First-principles data

Compound & Space group & Theory & Remark & Volume [Å³ per atom] & experiment \\
\hline
cubic Ba2FeNbO6 & Fm-3m & r²SCAN & not the ground state & 13.4 & - \\
monoclinic GePTe3 & P21/m & rev-vdW-DF2 & - & 26.8 & - \\
trigonal Pt3Cu2 & P-3m1 & MEAM (force field) & - & 14.1 & - \\
orthorhombic CaYRhGa & Amm2 & r²SCAN & - & 23.2 & - \\
V4C2PS & P-6m2 & GGA-PBEsol & - & 10.8 & - \\
orthorhombic K2LiGaP2 & Ibam & PET-OMAD-S (machine-learned potential) & - & 22.7 & - \\
monoclinic LiFeSi2O6 & C2/c & r²SCAN & not the ground state & 10.5 & volume = 10.39 Å³/atom (diffraction) \\
orthorhombic SrAuP & Cmc21 & SevenNet-l3i5 (machine-learned potential) & - & 24.9 & - \\
orthorhombic Ca2SnTe3 & Immm & PET-OMat-S (machine-learned potential) & - & 33.1 & - \\
BiAsTe3 & P21/m & SevenNet-l3i5 (machine-learned potential) & - & 35.3 & - \\
tetragonal Ba4RhAu & P4/mmm & r²SCAN & - & 38.6 & - \\
rhombohedral TiAl & R-3m & r²SCAN & - & 16.8 & - \\
trigonal CsTlTe & P3m1 & GGA-PBEsol & - & 43.7 & - \\
tetragonal RbK2MoSe4 & I-42m & r²SCAN & - & 33.0 & - \\
monoclinic Pd8AgTe2 & C2/m & r²SCAN & - & 16.9 & - \\
monoclinic Cd3Hg2Se2Te3 & Cm & GGA-PBEsol & - & 31.9 & - \\
trigonal HfTa3C2As2 & P3m1 & r²SCAN & - & 14.5 & - \\
monoclinic Ti2V3Si4 & P21/c & SevenNet-0 (machine-learned potential) & - & 13.8 & - \\
rhombohedral HfZrTi2N4 & R-3m & GGA-PBEsol & - & 10.5 & - \\
monoclinic TlSbTe2 & C2/m & HSE & - & 33.9 & TlSbTe2 (R-3m): volume = 32.93 Å³/atom (diffraction) \\
trigonal Ba3Sr2In4 & P-3m1 & r2SCAN+D3(BJ)-ATM & - & 37.3 & - \\
tetragonal ordered Ta0.25Nb0.75Sn2 & P422 & r2SCAN+rVV10 & - & 22.2 & - \\
CoCuInBi & Pmc21 & GGA-PBEsol & - & 17.6 & - \\
Rh2InP & Pmmn & GGA-PBEsol & - & 16.1 & - \\
AuBi & Fm-3m & GGA-PBEsol & - & 24.8 & - \\
orthorhombic Ta2VMn2Co & Cmcm & GAM & - & 13.4 & - \\
orthorhombic SnGe3Se3Te & Amm2 & PET-OMat-S (machine-learned potential) & - & 25.8 & - \\
Cd2P3I & C2/c & HSE & - & 24.2 & Cd2P3I (Cc): volume = 23.74 Å³/atom (diffraction) \\
rhombohedral Mn2Fe2Co & R-3m & r²SCAN & - & 10.1 & - \\
tetragonal MgPt5Ag2 & I4/mmm & PET-MAD-S 1.6 (machine-learned potential) & - & 15.8 & - \\
monoclinic HfZrTiS6 & Cm & PET-OMat-S+D3(BJ) (machine-learned potential) & - & 20.6 & - \\
tetragonal Li2InSbSe4 & I-4m2 & MACE-MPA-0 (machine-learned potential) & - & 22.7 & - \\